Simulation summary

orthorhombic AgAu₃O₈ in No. 38 by AM05 (remark: doubtful: it includes the strain energy of another functional's geometry) -> E_form 0.26 eV/atom
lonsdaleite silicon by SevenNet-0 (machine-learned potential) -> V/N 20.5 Å^3/atom [measured: Si (Fd-3m): volume = 20.02 Å³/atom (298 K, diffraction)]
monoclinic YScTi₂O₇ in No. 5, under uniaxial strain of +2% in the [100] direction by DFT-PBEsol -> V/N 13.7 Å^3/atom
Dy4Co3Ga16 in P4/mmm by DFT-PBE -> V/N 17.5 Å^3/atom
orthorhombic GeSc₂SeTe₃ in No. 44 by DFT-PBE -> hole effective mass m_h* harmonically averaged over directions 0.458 mₑ
monoclinic Zn₂GaAl₃O₈ in No. 8, -4.5% equibiaxial strain in (010) by DFT (LDA) -> V/N 9.4 Å^3/atom
tetragonal Na₂TaBiO₆ in No. 123, uniaxially strained by +2% along [100], zero transverse strain by DFT-PBEsol (remark: doubtful) -> density of electronic states g(E) within roughly 0.2 eV on either side of the Fermi level 0.240 states/eV per atom
wurtzite CdS in P63mc by DFT-PBEsol -> lowest optical phonon frequency at Γ (imaginary shown as negative) 41.80 1/cm
tetragonal Li₂HgI₄ in No. 82 by DFT (r2SCAN) (remark: doubtful) -> V/N 37.0 Å^3/atom
orthorhombic PtSn₄ in No. 68 by DFT-PBEsol -> density of electronic states g(E) within roughly 0.4 eV on either side of the Fermi level 0.347 states/eV per atom
NiSi2 in Fm-3m, -1.6% biaxial strain in the (110) plane by DFT (r2SCAN) -> theoretical electronic band gap 0.00 eV
monoclinic InGa₇Se₄S₄ in No. 8, under uniaxial strain of +1% in the [010] direction by HSE06@PBE -> theoretical electronic band gap 1.74 eV